compound  space group  lab value  functional  remark  formation energy [eV/atom]
alpha-lithium iridate  C2/m  -  optB88-vdW  -  -1.6
monticellite (calcium magnesium orthosilicate)  Pnma  formation enthalpy -2262.7 kJ/mol (monticellite, 298.15 K)  rVV10  -  -3.1
phenakite-type lithium molybdate  -  formation enthalpy -1521 kJ/mol (hexagonal)  B3LYP  -  -2.4
L12 Pd3Sn  Pm-3m  -  vdW-DF-cx  -  -0.5
Rh2TiSn  I4/mmm  -  r2SCAN+D4  -  -0.8
beryllium aluminum silicate  P6/mcc  formation enthalpy -9007 kJ/mol, or -3.2188 eV/atom (beryl, 298 K)  HSEsol  -  -3.0
RbPb2Br5  I4/mcm  -  HSE06  -  -1.2
RbBiGeS4  P21/c  -  rVV10  -  -0.7
gallium fluoride  R-3c  formation enthalpy -1163 kJ/mol (hexagonal)  OFR2  -  -2.6
Li2Mo2O5(SeO3)2  Pmn21  -  BLYP  -  -1.7
AuTeI  P21/c  -  OFR2  -  -0.1
Cs2CdGe3S8  P212121  -  rev-vdW-DF2  -  -0.7
SbSBr  Pnma  -  PBE+D3  -  -0.5
thallium tetrathiophosphate  Pnma  -  BLYP  it relaxed far from the starting structure  -0.5
CuSiO3·H2O dioptase  -  formation enthalpy -324.8 kcal/mol for CuSiO3(H2O) (dioptase)  revPBE  -  -1.4
nickel orthotellurate  R3  formation enthalpy -1265 kJ/mol (powder, 298 K, transpiration vapour pressure)  r2SCAN+rVV10, corrected for spin-orbit coupling  -  -1.2